Calculated properties

compound; symmetry; observed; functional; isotropic shear modulus [GPa]; isotropic modulus of elasticity E [GPa]; Poisson's ratio (polycrystalline average); elastic constant C11 [GPa]; elastic constant C12 [GPa]; elastic constant C13 [GPa]
Mn3Sn; P6_3/mmc, #194; C13 = 18.1 GPa (hexagonal kagome, antiferromagnetic, single crystal, 300 K, resonant ultrasound spectroscopy); optB86b-vdW; 55.3; 144; 0.305; 226; 89.7; 59.3
bixbyite Y2O3; -; shear modulus = 65.9 GPa (ceramic, dynamic elastic sphere resonance), Young's modulus = 170 GPa (ceramic), Poisson's ratio = 0.295 (293 K), C11 = 224 GPa (cubic), C12 = 112.4 GPa (single crystal, 295 K, Brillouin spectroscopy); revPBE+D3; 61.3; 161; 0.310; 209; 107; 107
LaRu4Sb12; Im-3; C11 = 167.6 GPa (single crystal, 77 K, ultrasound); PBE; 49.5; 126; 0.278; 188; 47.9; 47.9
Li2O; Fm-3m, #225; Young's modulus = 140 GPa (ceramic), C11 = 216 GPa, C12 = 21.5 GPa (300 K, inelastic neutron scattering); optB88-vdW; 72.3; 168; 0.162; 208; 20.1; 20.1
chalcopyrite ZnSnAs2; I-42d; Young's modulus = 98 GPa; PBEsol; 32.4; 82.7; 0.274; 88.8; 47.0; 46.6
delta-NbN; -; shear modulus = 165 GPa (Voigt average of elastic constants measured by neutron scattering), Young's modulus = 360 GPa (cubic, 298 K), Poisson's ratio = 0.26 (sound velocity), C11 = 608 GPa (295 K, neutron scattering), C12 = 134 GPa (295 K, neutron scattering); MS2; 137; 361; 0.318; 730; 131; 131
tetragonal zircon BiVO4; I41/amd; -; revTPSS; 36.2; 98.5; 0.360; 191; 43.4; 86.0
Gd3Ga5O12 garnet; -; shear modulus = 88.41 GPa (garnet, single crystal, 293 K, Hill average of single-crystal constants, adiabatic, ultrasonic pulse), Young's modulus = 225 GPa (garnet, single crystal, average from measured elastic constants, Brillouin scattering), Poisson's ratio = 0.28 (garnet, single crystal), C11 = 287 GPa (garnet), C12 = 114.9 GPa (garnet, single crystal, 293 K); vdW-DF3-opt2; 79.7; 205; 0.288; 263; 111; 111